hexagonal MoP, (112̄0) plane strained biaxially by +2%
functional: PBEsol+SOC
volume per atom: 14.5 Å^3/atom
experiment: unstrained MoP (P-6m2): volume = 14.35 Å³/atom (diffraction)